{"formula": "B1 PbSe", "xc": "GGA-PBE", "volume [Å3/atom]": 30.1, "expt.": "volume = 28.45 Å³/atom (120 K, diffraction)"}
{"formula": "zinc-blende AlP", "xc": "RPBE+D3", "volume [Å3/atom]": 20.7}
{"formula": "YScTaNbO8", "sg": "P2, no. 3", "xc": "GGA-PBE", "volume [Å3/atom]": 12.5}
{"formula": "MgAl2O4 spinel", "xc": "rigid-ion Morse (force field)", "volume [Å3/atom]": 9.4, "expt.": "volume = 9.87 Å³/atom (diffraction)"}